Computed values

HSE03 run on CdCl2 (R-3m) finished: theoretical Eg = 4.6 eV; vs lab value: band gap 6.4 eV (single crystal, near-normal-incidence reflectance)